Calculated properties

hexagonal niobium diboride, under uniaxial strain of -1% in the [11-20] direction by PBEsol -> volume 9 Å³/atom
TaWMoP3 [P3m1] by PBEsol -> formation energy -0.7 eV/atom
B2 WMo by MACE-MPA-0 (machine-learned potential) (remark: without LO-TO splitting) -> highest zone-center phonon 192 cm-1
wurtzite zinc(II) selenide [P6_3mc, hexagonal] by PBE0@PBE -> calculated band gap 3.2 eV [observed: band gap 2.8 eV (wurtzite, 300 K, direct)]
zinc-blende SiGe [F-43m], -2.4% biaxial strain in the (001) plane by PBE -> lowest optical phonon at the zone centre (negative if imaginary) 409.8 cm⁻¹
cubic RuNiAl2 [Fm-3m, cubic] by r2SCAN -> density of states within about 0.2 eV of the Fermi level 0.389 states/eV per atom, mean Fermi velocity 4.408 10⁵ m/s
CoCuAl2 [Fm-3m] by EAM (force field) -> lowest optical phonon at the zone centre (negative if imaginary) 161.2 cm⁻¹
CaF2 [Fm-3m] by PBEsol -> volume 13 Å³/atom [observed: volume 13.59 Å³/atom (diffraction)]
antiperovskite Sr3NSb [Pm-3m] by PBEsol -> calculated band gap 0.1 eV [observed: band gap 1.15 eV (powder, diffuse reflectance)]
rhombohedral InGaN2 [R3m, rhombohedral], under uniaxial strain of +2.4% in the [0001] direction by GFN1-xTB (tight binding) -> energy relative to the unstrained cell 3.170 meV/atom, uniaxial stress, positive in tension 2.910 GPa
cubic perovskite CsCaBr3 [Pm-3m] by PBE0@PBE -> calculated band gap 6.4 eV
cubic Au2S (aurous sulfide) [Pn-3m, cubic], pressurized to 2 GPa by PBEsol -> electron effective mass 0.17 m_e